Crystal  Space group  Case  Method  Result  measured
WRh3  Pm-3m  -  LAK  mean atomic volume 14.6 Å^3/atom  WRh3 (P63/mmc): volume = 14.00 Å³/atom (diffraction)
AgHgLiS$_{3}$SnTe  Cm  -  r2SCAN  ΔH$_{f}$ -0.48 eV atom⁻¹  -
Se$_{2}$W  P$\bar{6}$m2  at a pressure of 1.5 GPa  HSEsol  calculated smallest valence-to-conduction band gap at the same k-point 1.974 eV  Se2W (P63/mmc) at ambient pressure: smallest direct gap = 1.62 eV (300 K, piezoreflectance)
ScSiS3  P-31m  -  r2SCAN+D3(BJ)  calculated band-gap energy 1.33 eV  -
C8H9NOSe  P-1  at 1.5 GPa  rVV10  harmonic mean of the directional hole effective masses 3.365 m0  -
SnZnTe2  P3m1  -  HSE06+D3(BJ)  calculated smallest valence-to-conduction band gap at the same k-point 0.553 eV  -
C$_{5}$H$_{5}$ClIN  P2$_{1}$/m  uniaxial strain ∥ [001]: -1.5%  r2SCAN-L  calculated band-gap energy 2.10 eV  -
cubic AlF$_{6}$K$_{3}$  -  +2% biaxial strain parallel to (001), zero out-of-plane strain  HSE06  calculated smallest valence-to-conduction band gap at the same k-point 8.309 eV; E$_{strain}$ 3.318 meV/atom; direction-averaged in-plane stress σ$_{ip}$ (positive for tension) 1.924 GPa  -
CrMoW$_{2}$  P4/mmm  -  MACE-MPA-0 (machine-learned potential)  mean atomic volume 14.9 Å^3/atom  -
KHCO$_{3}$  P$\bar{1}$  -  r2SCAN  density ρ 2.214 g/cc; average nearest-neighbor distance ⟨d$_{NN}$⟩ 1.419 Å; lattice parameter a 3.674 Å; b 5.624 Å; cell parameter along the c axis 7.852 Å; mean bond length between the C site and its 3 nearest neighbours 1.295 Å  -
Hf$_{4}$TiW  Amm2  -  WC  DOS within ~0.2 eV of E$_{F}$ 1.250 states/eV per atom  -
GeS$_{2}$  P4$_{2}$/nmc  at a pressure of 3 GPa  r2SCAN+D3(BJ)  harmonic mean of the directional hole effective masses 1.167 m0  -